DFT results

* Y2In3N5 [#36]: HSE06 theoretical energy gap 2.24 eV
* SrBiO2Cl [Cmcm]: r²SCAN+rVV10 theoretical energy gap 3.83 eV; vs expt.: band gap = 3.5 eV (powder)
* WMo2Te6 [#8]: HSE06 theoretical energy gap 1.31 eV
* NaFe(SeO3)2 [#14]: HSE06 theoretical energy gap 3.18 eV
* K3TaS4 [I-43m]: HSE06 theoretical energy gap 3.51 eV
* LaPdSi3 [#107]: r²SCAN theoretical energy gap 0.00 eV; vs expt.: band gap = 0 eV (BaNiSn3 type, a metal, no gap)
* Ca2PoCl2 [#166]: rev-vdW-DF2 theoretical energy gap 2.07 eV
* K3Na(SO4)2 [P-3m1]: r²SCAN theoretical energy gap 6.37 eV
* Mg4CdS5 [#156]: HSEsol theoretical energy gap 2.64 eV
* Pd6HgAl [#123]: r²SCAN theoretical energy gap 0.00 eV
* Th2N2Te3 [#71]: HSE06 theoretical energy gap 0.30 eV
* Mg6Ni7Be16 [#225]: r²SCAN theoretical energy gap 0.00 eV
* Na3AlAs2 [#72]: vdW-DF3-opt2 theoretical energy gap 0.92 eV
* Mo3Se3Cl [#148]: HSE06 theoretical energy gap 0.00 eV
* Ta2Mn2Fe [#139]: r²SCAN theoretical energy gap 0.00 eV
* Ba2CaUO6 [#148]: HSE06 theoretical energy gap 4.14 eV